Compound  Space group  Case  Theory  Remark  Result  observed
orthorhombic RbKAlF<sub>5</sub>  #47  -  HSE06  -  calculated band gap 8.5 eV  -
monoclinic RuGe<sub>2</sub>  #12  uniaxially strained by -1% along [100]  r2SCAN  -  unit-cell edge length a 8.909 angstrom; length of lattice vector b 3.100 angstrom; unit-cell parameter c 7.675 angstrom; ρ<sub>calc</sub> 8.803 g/cm³; mean nearest-neighbour distance 2.481 angstrom; minimum distance from Ge to its nearest neighbors 2.399 angstrom  -
cubic La<sub>6</sub>In<sub>2</sub>NO  #225  -  HSE06  doubtful: it includes the strain energy of another functional's geometry  heat of formation -1.3 eV atom⁻¹  -
tetragonal ordered ScTa<sub>0.5</sub>Nb<sub>0.5</sub>Ge  #115  -  revTPSS  -  average DOS within approximately ±0.2 eV of the Fermi level 0.936 states/eV per atom  -
tetragonal SrAu<sub>2</sub>GaSn  #119  -  PBEsol  -  B<sub>0</sub> 73 GPa  -
orthorhombic HfSi<sub>2</sub>GeO<sub>8</sub>  #65  -  PET-OMAD-S (machine-learned potential)  -  lowest zone-centre optic mode frequency (negative when imaginary) 72.67 cm⁻¹; isotropic average of the lattice thermal conductivity tensor at room temperature 11.97 W m⁻¹ K⁻¹; mean phonon thermal conductivity κ<sub>ph</sub> at room temperature, excluding phonon-isotope scattering 12.12 W m⁻¹ K⁻¹  -
CaMg5Se6  C2/m  -1% biaxial strain in the (100) plane  PBEsol  -  lowest zone-centre optic mode frequency (negative when imaginary) 97.41 cm⁻¹; mean electronic dielectric constant ε<sub>∞</sub> 6.601; direction-averaged n(0) 2.569  -
rhombohedral BaLa<sub>2</sub>SnO<sub>6</sub>  #146  -  r2SCAN  -  static dielectric constant κ 18  -
cubic LiScC  #216  uniaxially strained by +2% along [111]  LDA  -  V/N 12 Å³ per atom  -
SbAl2B2As5  R3m  -  r2SCAN  -  V/N 21 Å³ per atom  -
tetragonal ordered CsMgP<sub>0.5</sub>As<sub>0.5</sub>  #99  -  HSE06  doubtful: it includes the strain energy of another functional's geometry  heat of formation -0.7 eV atom⁻¹  -
tetragonal Zr<sub>2</sub>PdZn<sub>3</sub>In<sub>2</sub>  #115  in the Zr<sub>2</sub>PdCu<sub>3</sub>In<sub>2</sub> lattice  LDA  -  average DOS within approximately ±0.2 eV of the Fermi level 0.420 states/eV per atom  -
tetragonal HfIr  #123  -  r2SCAN  -  average DOS within approximately ±0.2 eV of the Fermi level 0.688 states/eV per atom; average v<sub>F</sub> 5.266 10⁵ m/s  -
tetragonal YGa<sub>3</sub>N<sub>4</sub>  #121  -  r²SCAN+rVV10  -  V/N 13 Å³ per atom  -
orthorhombic ordered Hf<sub>0.5</sub>Zr<sub>0.5</sub>Ni<sub>2</sub>Cu<sub>3</sub>  #71  -  r2SCAN  -  V/N 13 Å³ per atom  -
rhombohedral RbCl<sub>3</sub>  #166  in the KCl<sub>3</sub> lattice  DD-r²SCANH  -  calculated band gap 6.2 eV  -
EuMnSbF  Pmmn  at 3 GPa  PBEsol  -  largest local spin magnetic moment μ<sub>spin</sub> 6.635 Bohr magnetons  -
rhombohedral Cl6InKRb2  R-3  -  r2SCAN  -  electron effective mass 0.69 m₀  -
tetragonal Ru<sub>2</sub>Al<sub>3</sub>  #139  strained +1.12% in shear between [100] and [001]  PET-MAD-S 1.6 (machine-learned potential)  -  total energy per atom referenced to zero strain 0.655 meV/atom; stress in shear 1.373 GPa  -
hexagonal MgZrAu<sub>2</sub>  #194  -  r²SCAN+SOC  -  calculated band gap 0.0 eV  -
cubic WIrTiAl  #216  -  PBEsol  -  heat of formation -0.2 eV atom⁻¹  -
ZnWN2  P63/mmc  -  PET-OMAD-S (machine-learned potential)  -  heat of formation -0.4 eV atom⁻¹  -
rhombohedral LaScO<sub>3</sub> (lanthanum scandate)  #161  -  G0W0+BSE  -  real part of the complex refractive index at 589 nm with excitonic effects 2.146  LaScO3 (Pnma): refractive index = 2.15 (film, ellipsometry at 400 nm)
Ta8Si3Ge  P422  -  r2SCAN  -  V/N 16 Å³ per atom  -
TiNbMo4  F-43m  -  HSE06  -  calculated band gap 0.0 eV  -
tetragonal LaAu<sub>2</sub>Pb<sub>2</sub>  #139  -  r2SCAN  -  lowest zone-centre optic mode frequency (negative when imaginary) -44.33 cm⁻¹  -
Ti2Zr4B3C  C2  -  r2SCAN  -  ρ<sub>calc</sub> 5.430 g/cm³; mean nearest-neighbour distance 2.264 angstrom; unit-cell edge length a 5.814 angstrom; length of lattice vector b 9.839 angstrom; unit-cell parameter c 5.816 angstrom; β angle of the conventional unit cell 111.8 deg  -
trigonal ordered LuTlS<sub>0.5</sub>Se<sub>1.5</sub>  #156  -  MS2  doubtful: it includes the strain energy of another functional's geometry  heat of formation -1.4 eV atom⁻¹  -
rhombohedral CuAlTe<sub>2</sub> (copper aluminum ditelluride)  #160  uniaxially strained by +4.5% along [1-100]  HSE06  -  total energy per atom referenced to zero strain 11.42 meV/atom; uniaxial stress (tension positive) 2.932 GPa  -
orthorhombic B<sub>2</sub>S<sub>3</sub> (boron sulfide)  #36  -  r2SCAN  -  unit-cell edge length a 9.583 angstrom; length of lattice vector b 5.671 angstrom; unit-cell parameter c 5.288 angstrom; ρ<sub>calc</sub> 2.723 g/cm³; mean nearest-neighbour distance 1.897 angstrom; minimum distance from B to its nearest neighbors 1.868 angstrom  B2S3 (monoclinic, P21/c): density = 1.95 g/cm³ (directly measured density)
monoclinic ordered Zr<sub>0.5</sub>Ti<sub>0.5</sub>SeS  #10  -  LDA  doubtful: it includes the strain energy of another functional's geometry  formation energy referenced to the P2/m phases of ZrTiS<sub>4</sub> and ZrTiSe<sub>4</sub> 10.01 meV/atom  -
tetragonal VW<sub>2</sub>MoSi<sub>8</sub>  #123  -  BEEF-vdW  -  average DOS within approximately ±0.4 eV of the Fermi level 0.237 states/eV per atom  -